Calculated properties

ordered Ca2AsBr0.5I0.5 (R-3m, rhombohedral) by SevenNet-0 (machine-learned potential) -> formation energy -1.5 eV per atom
Na2MnSnS4 (I-4, tetragonal), under biaxial strain of +2% in the (001) plane by HSE06 -> atomic volume 26 Å^3/atom
ordered Mg0.25Cd0.75As2 (C222, orthorhombic) by PBEsol -> reciprocal of the direction-averaged inverse hole effective mass 0.187 m0, G_VRH 18.75 GPa, E_Hill 49.27 GPa, max. Γ phonon freq. (computed cell) 283.2 1/cm, CdAs2–MgAs2 mixing energy (I4122 endmembers as reference) 0.208 meV atom⁻¹, Hill-averaged Poisson ratio 0.314
Mg2ZnSi (Amm2) by HISS -> density of states N(E) averaged over approximately EF ± 0.2 eV 0.232 states/eV per atom, average vF 9.907 10⁵ m/s
Cd2MnI5Cl (Cm, monoclinic), [100] axis strained uniaxially by -3% by r2SCAN+rVV10 -> maximum distance from Cd to its first-shell neighbors 3.033 Å, average lateral strain 0.931 %
ordered HgS0.25Te0.75 (P3m1, trigonal) by WC -> computed band-gap energy 0.0 eV
Pd8B3C (P422, tetragonal) by HSE06 -> computed band-gap energy 0.0 eV
Ti2PdB2 (Cmmm) by r2SCAN -> density of states N(E) averaged over approximately EF ± 0.2 eV 0.522 states/eV per atom
MgIn2ZnF6 (Fm-3m) by rSCAN -> atomic volume 14 Å^3/atom
Ba2LuAgO4 (P4/mmm) by LDA -> computed Eg^dir 1.938 eV
SrAuSb (P-6m2, hexagonal), +1.6% strain along the [11-20] axis, no transverse cell relaxation by PBEsol -> density of states N(E) averaged over approximately EF ± 0.2 eV 0.180 states/eV per atom, strain energy per atom 2.621 meV atom⁻¹, uniaxial stress σ (positive in tension) 1.988 GPa
L12 VRh3, +1.5% strain along the [111] axis, no transverse cell relaxation by rev-vdW-DF2 -> density of states N(E) averaged over approximately EF ± 0.2 eV 0.626 states/eV per atom, average vF 4.712 10⁵ m/s, strain energy per atom 4.921 meV atom⁻¹, uniaxial stress σ (positive in tension) 7.657 GPa
ordered Cd0.2Zn0.8Se0.8Te0.2 (Imm2, orthorhombic), at a pressure of 0.5 GPa by PBEsol -> computed Eg^dir 0.683 eV
ordered YAl0.5In0.5Br4 (P-1, triclinic) by r2SCAN+rVV10 (remark: doubtful) -> average electron effective mass 1.03 m0
SrCa2As2 (P-3m1, trigonal) by HSE06 -> computed band-gap energy 2.2 eV
NaCl-type indium monotelluride by r2SCAN -> atomic volume 30 Å^3/atom; vs lab value: volume = 29.22 Å³/atom (diffraction)
BaRhO2 (Cmcm, orthorhombic) by r2SCAN+D3(BJ) -> density of states N(E) averaged over approximately EF ± 0.2 eV 0.452 states/eV per atom
A-type Y2O3 (P-3m1) by BEEF-vdW -> atomic volume 14 Å^3/atom; vs lab value: Y2O3 (Ia-3): volume = 14.87 Å³/atom (diffraction)
YVN2 (P63/mmc, hexagonal) by HSE06 -> formation energy -1.3 eV per atom
Cu2TiBr6 (R-3, rhombohedral) by HSEsol -> computed Eg^dir 1.648 eV
ordered Mg0.5Hg0.5Se0.75Te0.25 (R3m, rhombohedral), cell parameters taken from Cd2Hg2Se3Te by r2SCAN -> lowest zone-centre optic mode frequency (negative when imaginary) 19.59 1/cm
titanium monosulfide (TiS) (I41md, tetragonal) by BLYP -> lowest zone-centre optic mode frequency (negative when imaginary) 185.5 1/cm
BeLi2Cl4 (I-42m), on the lattice of BeLi2Br4 by HSEsol -> computed Eg^dir 7.061 eV
ScCoSi (P4/nmm, tetragonal) by r2SCAN -> bulk modulus B 127 GPa
ordered Si0.5Ge0.25Sn0.25 (R-3m, rhombohedral) by r2SCAN -> a 4.090 Å, unit-cell edge length c 40.21 Å, ρ 4.233 g cm⁻³, average nearest-neighbour interatomic distance 2.457 Å
GaAl6BN8 (P-4m2, tetragonal) by PBEsol -> atomic volume 10 Å^3/atom
Mg5HgS2Se2Te2 (P1, triclinic) by HSE06 (remark: without LO-TO splitting) -> top zone-centre optical mode 339 1/cm
ZrScAg8 (P4/m, tetragonal) by HISS -> density of states N(E) averaged over approximately EF ± 0.4 eV 0.212 states/eV per atom, max. Γ phonon freq. (computed cell) 211.0 1/cm
ordered Ti0.5Zr0.5WSi (I4mm, tetragonal) by HSE06 -> computed band-gap energy 0.0 eV
Mo2VC2 (R-3m) by PBEsol -> lowest zone-centre optic mode frequency (negative when imaginary) 120.0 1/cm, 300 K lattice-scattering resistivity in the basal plane 20.94 micro-ohm cm, phonon-limited resistivity along the c axis at room temperature 40.09 micro-ohm cm, electron-phonon mass enhancement parameter λ 0.597, mean free path of electrons at room temperature 3.979 nm
YPdCd4 (F-43m) by PBEsol -> lowest zone-centre optic mode frequency (negative when imaginary) -29.67 1/cm
cubic perovskite potassium tantalate, under biaxial strain of -1.5% in the (110) plane by HSE06 -> computed band-gap energy 3.5 eV; vs lab value: unstrained KTaO3 (Pm-3m): band gap = 3.5 eV (powder, diffuse reflectance)